DFT results

Ge3N8Si3 (P-6), (0001) biaxial strain, ε_∥ = +2.4%, ε_⊥ = 0 / DFT-PBEsol (remark: without LO-TO splitting) / highest phonon wavenumber at q = 0 (without LO–TO splitting): 920 cm^-1
HgMgSe2 (P4/mmm), external pressure of 1.5 GPa / DFT (LDA) / atomic volume: 20.8 Å³/atom
Pt3Se4Te2 (P3m1) / PBE+D3(BJ) / enthalpy of formation: -0.37 eV atom⁻¹
rock-salt LaTe (Fm-3m) / DFT-PBEsol / near-Fermi-level density of states (DOS, window half-width ≈ 0.2 eV): 0.736 states/eV per atom / average electron speed at the Fermi level: 6.047 10⁵ m/s
1T-S2W (P-3m1), external pressure of 0.5 GPa / PET-OMat-S (machine-learned potential) (remark: doubtful: it includes the strain energy of another functional's geometry) / H − H(R3m): 278.7 meV per atom
B5N2P3 (Imm2) / PET-OMAD-S (machine-learned potential) / bulk modulus K: 212 GPa
HfTi3 (Imm2), -1.2% uniaxial strain along [100] / DFT-PBEsol / maximum distance from Ti to its first-shell neighbors: 3.009 angstrom / average Poisson strain: 0.394 %
Mg2ZnO3 (P-3m1), +1% biaxial strain in the (11-20) plane, other dimensions held / PET-MAD-S 1.6 (machine-learned potential) / E_strain: 2.403 meV per atom / ⟨σ_∥⟩ (tension positive): 3.938 GPa
Hf3N4Sc (Pm-3m) / PET-OMat-S (machine-learned potential) / enthalpy of formation: -1.90 eV atom⁻¹
CdSeTe2Zn2 (Cm) / DFT-r2SCAN / reciprocal of the direction-averaged inverse hole effective mass: 0.243 m_0
CdZnO2 (R3m), +2% biaxial strain in the (0001) plane / DFT-PBE / frequency of the lowest Γ-point optical mode (negative values denote imaginary frequencies): 64.70 cm^-1
LiAsZr2O6 (P4/mmm) / DFT-PBE / enthalpy of formation: -2.04 eV atom⁻¹
Nb2O5 (Pmm2) / HSE06@PBE / theoretical smallest valence-to-conduction band gap at the same k-point: 3.951 eV; vs experiment: Nb2O5 (orthorhombic, Pbam): band gap = 3.5 eV
MoO9Te2 (Cmmm) / DFT-r2SCAN (remark: doubtful) / reciprocal of the direction-averaged inverse hole effective mass: 1.578 m_0
Al3N8Sc3Y2 (Cm) / MACE-MPA-0 (machine-learned potential) / atomic volume: 11.6 Å³/atom
GaMg2Pt (F-43m) / SevenNet-0 (machine-learned potential) / enthalpy of formation: -0.54 eV atom⁻¹
MoS6TaW (P3m1), +1.5% equibiaxial strain in (0001) / r²SCAN+D3(BJ) / lattice parameter along the a axis: 3.271 angstrom / unit-cell edge length c: 18.19 angstrom / crystal density: 6.437 g/cm^3 / mean nearest-neighbour distance: 2.435 angstrom / d_min(W–first shell): 2.426 angstrom / maximum distance from W to its first-shell neighbors: 2.428 angstrom
TiGeO4 (Pmmm), +2% uniaxial strain along [100] / DFT-PBE / maximum distance from Ge to its first-shell neighbors: 1.974 angstrom / average Poisson strain: -0.689 %
AsGa2P (P3m1) / PBE+D3(BJ) / atomic volume: 21.7 Å³/atom
tetragonal O3PbTi / DFT-HSE06 / theoretical smallest valence-to-conduction band gap at the same k-point: 3.916 eV
F6LuY (P2/m) / DFT-r2SCAN / theoretical energy gap: 7.53 eV
Ti5Si3 (P63/mcm) / PET-MAD-S 1.6 (machine-learned potential) / atomic volume: 15.4 Å³/atom; vs experiment: volume = 15.57 Å³/atom (diffraction)
VIr3 (Pm-3m) / DFT-PBE / atomic volume: 14.1 Å³/atom; vs experiment: volume = 13.83 Å³/atom (diffraction)
scheelite-type BaWO4 (I41/a) / MACE-MPA-0 (machine-learned potential) / atomic volume: 17.6 Å³/atom
O4SiSn (I-4) / GLLB-SC (remark: doubtful) / reciprocal of the direction-averaged inverse hole effective mass: 4.491 m_0
Cd2MnTe4Zn (Cm), uniaxial strain ∥ [100]: +1% / DFT-PBEsol / maximum distance from Mn to its first-shell neighbors: 2.720 angstrom / average Poisson strain: -0.301 %
Ge5Si (P3m1), external pressure of 0.5 GPa / DFT-PBE / frequency of the lowest Γ-point optical mode (negative values denote imaginary frequencies): 56.06 cm^-1
Ir5Mo7Pt3W (Pm) / DFT-PBEsol / atomic volume: 14.7 Å³/atom
CdMgO3Zn (P3m1) / DFT-r2SCAN / atomic volume: 13.2 Å³/atom
Ba2O9SrTi3 (P4mm), (001) biaxial strain, ε_∥ = -2.4%, ε_⊥ = 0 / DFT-PBE (remark: doubtful) / E_strain: 19.95 meV per atom
wurtzite InN (P63mc), -0.75% uniaxial strain along [1-100] / GFN1-xTB (tight binding) / E_strain: 0.257 meV per atom / σ (uniaxial, tension positive): -0.632 GPa
GeO6Si2 (C222), uniaxial strain ∥ [001]: +0.8% / DFT-PBE / lattice parameter along the a axis: 5.153 angstrom / cell length b: 9.068 angstrom / unit-cell edge length c: 5.744 angstrom / crystal density: 2.782 g/cm^3 / mean nearest-neighbour distance: 1.638 angstrom / d_min(O–first shell): 1.621 angstrom